DFT results

Compound & Space group & System & lab value & Functional & Remark & Result \\
\hline
ordered Ge0.5Si2.5N4 & Pm & - & - & vdW-DF2 & - & computed band gap 4.18 eV \\
La2CoIn5Ga5 & I-4m2 & - & - & PET-OMat-S (machine-learned potential) & without LO-TO splitting & highest zone-center phonon 240 cm⁻¹ \\
InGa2P3 & P3m1 & - & - & PBEsol & - & volume 21.8 Å³ per atom \\
ordered Sn0.5Si0.5O2 & F-43m & lattice fixed to that of TiSiO4 & - & PBEsol+U & - & computed smallest direct gap 3.738 eV \\
γ-CuCl & - & +1.5% strain applied along the [110] axis & - & PBE & - & lowest optical phonon at the zone centre (negative if imaginary) 127.3 cm⁻¹ \\
ZrSiC2 & P6_3mc & (0001) biaxial strain, ε = -0.75% & - & LDA & - & hole mass (harmonic mean over directions) 0.694 m_e \\
HfSe2 & - & 2D sheet, under an in-plane biaxial strain of -1% & - & r2SCAN+SOC & - & computed smallest direct gap 1.457 eV \\
cubic perovskite CsCdF3 & - & - & - & PBEsol & doubtful & volume 17.7 Å³ per atom \\
Ga2AlP3 & P3m1 & - & - & PBE+SOC & doubtful: it includes the strain energy of another functional's geometry & formation energy -0.48 eV per atom \\
SnWS5 & C2 & - & - & PBE & doubtful: it includes the strain energy of another functional's geometry & formation energy -0.22 eV per atom \\
K3NaSe2O6 & P-3 & - & - & SevenNet-0 (machine-learned potential) & without LO-TO splitting & highest zone-center phonon 791 cm⁻¹ \\
AlW6 & Fmmm & - & - & EAM (force field) & - & volume 16.2 Å³ per atom \\
CaAl2Si2 & P4mm & - & CaAl2Si2 (P-3m1): volume = 21.11 Å³/atom (diffraction) & PET-OMat-S (machine-learned potential) & - & volume 23.9 Å³ per atom \\
Ti2CrN3 & P-3m1 & +4.5% shear, axes [1-100] and [0001] & - & LDA & - & density of states within about 0.2 eV of the Fermi level 0.586 states/eV per atom; spin polarisation near the Fermi level 26.76 %; largest spin moment on one atom 1.985 μB \\
ZrSSe & P6_3mc & lattice fixed to that of MoSSe & unstrained ZrSSe (alloy, P-3m1): band gap = 1.32 eV (optical absorption) & LDA & - & computed band gap 0.00 eV \\
half-Heusler MgAuSn & - & - & - & MS2 & - & density of states within about 0.2 eV of the Fermi level 0.335 states/eV per atom; mean Fermi velocity 10.30 10⁵ m/s \\
CoPt3Ni2Si3 & P3m1 & - & - & PBEsol & - & volume 13.9 Å³ per atom \\
GaB2P3 & I-4m2 & - & - & PBEsol & - & lowest optical phonon at the zone centre (negative if imaginary) 135.5 cm⁻¹ \\
NaSb & P4/mmm & - & - & PBE & without LO-TO splitting & highest zone-center phonon 168 cm⁻¹ \\
CdI2-type HfS2 & - & - & - & PBE+D3(BJ) & - & lowest optical phonon at the zone centre (negative if imaginary) 152.0 cm⁻¹ \\
ordered Sn0.25Ge0.25Si0.5O2 & Pmmm & - & - & WC & doubtful: it includes the strain energy of another functional's geometry & formation energy -2.08 eV per atom \\
Mg2CdSn2S5 & I4/mmm & - & - & r2SCAN & doubtful: it includes the strain energy of another functional's geometry & formation energy -0.90 eV per atom \\
ZnSnO2 & P4mm & - & - & SevenNet-l3i5+D3(BJ) (machine-learned potential) & doubtful: the cell is unstable against strain in DFT & elastic constant C11 98.25 GPa; elastic constant C12 75.38 GPa; elastic constant C13 7.91 GPa; elastic constant C33 16.00 GPa; elastic constant C44 -4.05 GPa \\
ScZr3Si4 & Imm2 & (001) biaxial strain, ε = +1% & - & PBE & - & volume 18.0 Å³ per atom \\
EuAl2Si2 & P-3m1 & - & - & PET-OMat-S (machine-learned potential) & - & formation energy -0.36 eV per atom \\
AlGe2TaO6 & Fm-3m & - & - & PBE & - & computed band gap 2.07 eV \\
ordered LiCl0.5Br0.5 & P3m1 & (0001) biaxial strain, ε = -1% & - & r2SCAN & without LO-TO splitting & highest zone-center phonon 379 cm⁻¹ \\
SbNbC2 & - & sheet, -1.2% uniaxial strain in its plane, at right angles to a shortest lattice vector & - & PBEsol & - & mean distance to the nearest neighbour 2.081 Å; height between the outermost atoms 3.666 Å; shortest distance from Nb to its first shell of neighbours 2.009 Å; longest distance from Nb to its first shell of neighbours 2.103 Å; transverse strain in the plane 0.499 % \\
CsCl-type NiSi & - & - & NiSi (Pnma): formation enthalpy = -20.6 kcal/mol, or -0.447 eV/atom (298 K) & PBE & - & formation energy -0.24 eV per atom \\
ordered TaW0.5Mo0.5Si4 & Cmm2 & (100) biaxial strain, ε = -2% & - & revPBE & - & density of states within about 0.4 eV of the Fermi level 0.227 states/eV per atom \\
Tl2GeCl3I3 & R3m & (0001) biaxial strain, ε = +3% & - & rev-vdW-DF2 & - & energy relative to the unstrained cell 4.337 meV/atom; mean in-plane stress, positive in tension 0.733 GPa \\
CoNi2Si6 & Immm & +2% strain applied along the [100] axis & - & LAK & - & volume 13.0 Å³ per atom \\